Within r²SCAN+rVV10, the (10-1) surface of Ti3SnO8 in P2 is found to have a semilocal EA of 5.77 eV and a depth of the valence band maximum below the vacuum level in semilocal DFT of 8.64 eV.

Within r²SCAN, the (100) surface plane of Au4Pd3Ca2 in Fmmm, no. 69 is found to have a work function φ of 4.13 eV.

Within r²SCAN, Sn2Cs2Se5 in C2/c, no. 15 is found to have a high-frequency dielectric constant ε_∞ (r2SCAN) of 6.18.

Rhodium at the titanium position (Rh(Ti)) in Ti4Sr3BaO12 in I4mm, no. 107 was studied in r²SCAN, against HSE06's band edges, where its depth of the donor charge transition level from the CBM equals 2.14 eV, its acceptor ionization energy ΔE_A from the valence band edge equals 1.40 eV, its depth ΔE of the deepest defect level from the closer of E_c and E_v equals 1.40 eV, its defect luminescence band maximum equals 1.30 eV and its classical energy barrier to non-radiative capture at the defect equals 0.66 eV.

InRb2Ge4As7 in Cm, no. 8 was studied in HSE06, where its theoretical direct band gap equals 0.12 eV.

Within derived from HSE06, and from the study of doping limits (r²SCAN, against HSE06's band edges), Cu9SbAs2S12 in I-42m, no. 121 is found to have a separation of the n-type and p-type Fermi-level pinning energies of 1.77 eV.

Within r²SCAN+rVV10, the (100) surface plane of InNaCl4 in C2/m, no. 12 is found to have an ionization potential of 8.22 eV.

marcasite CrSb2 was studied in r²SCAN, where its shear modulus G equals 46 GPa and its Young's modulus E equals 112 GPa.

Within an estimate of Ce³⁺'s light (r²SCAN+U ΔSCF and a learned potential's force constants), Al3LaSrO7 in Cmm2, no. 35 is found to have an estimated Ce³⁺ Stokes shift of 0.24 eV and an estimated spectral width of each of the two luminescence bands of trivalent cerium at 300 K of 204 meV.

Within r²SCAN+U, GdCrTeO6 in P-31c is found to have a net spin moment of 0.00 Bohr magnetons per atom.

Sulfur in an interstitial position (S(i)) in Co9Ge4B2 in I-42m, no. 121 was studied in r²SCAN, where its change in cell volume induced by one extra sulfur atom equals 17.3 Å3 and its change in the cell's net magnetic moment due to a single sulfur interstitial equals 2.23 μ_B.

Within vdW-DF-cx, Ba2RhCu in P63/mmc is found to have a mean atomic volume of 33.3 Å³ per atom.

Within PBEsol, at the ground state's structure, KGdC2O6 in Pmc21, no. 26 is found to have an estimated depth of the Ce³⁺ 5d level below the conduction band edge of 0.50 eV.

Within r²SCAN+U, VTiLi2O5 in P4/nmm, no. 129 (remark: the magnetic order is undecided) is found to have a net spin moment of 0.00 Bohr magnetons per atom.

The (310) surface plane of W7Ta in Im-3m, no. 229 was studied in r²SCAN+rVV10, where its specific surface energy equals 4.40 J/m2.

Within r²SCAN, orthorhombic ZnGeN2 in Pna21 is found to have a ρ_calc of 6.07 g/cm^3 and a cohesive energy of 4.07 eV atom⁻¹.

Within r²SCAN+rVV10, Ba4Sb2O in I4mm, no. 107 is found to have a ρ_calc of 5.33 g/cm^3, a formation energy with respect to competing phases of -66 meV/atom and a cohesive energy of 4.29 eV atom⁻¹.

Within r²SCAN, GaCo2Fe8 in C2/m, no. 12 is found to have a largest atom-resolved magnetic moment of 2.84 μ_B, a magnetic polarization J of 2.25 T, a magnitude of the spin polarisation of the Fermi-level density of states of 31 % and an E(lowest non-FM order) − E(FM) of 78 meV per magnetic atom.

The (110) surface plane of beta-Sr2SiO4 was studied in r²SCAN, where its specific surface energy equals 0.97 J/m2.

Within r²SCAN, ScPd7As2 in I4/mmm is found to have a net spin moment of 0.00 Bohr magnetons per atom.

Within HSE06, Bi2MgSnO6 in R3 is found to have a theoretical bandgap energy of 4.20 eV.

Ac2Sr2O5 in Cmce, no. 64 was studied in HSE06, where its theoretical direct band gap equals 4.98 eV, its theoretical band gap with SOC equals 4.85 eV, its ρ_calc equals 7.69 g/cm^3 and its formation energy with respect to competing phases equals 105 meV/atom.

Within r²SCAN, BaCa2(AsO4)2 in R-3 is found to have a ρ_calc of 4.68 g/cm^3, a formation energy with respect to competing phases of 19 meV/atom and a cohesive energy of 5.15 eV atom⁻¹.

The (100) surface plane of SnBaS2 in P21/c, no. 14 was studied in r²SCAN, where its specific surface energy equals 0.35 J/m2.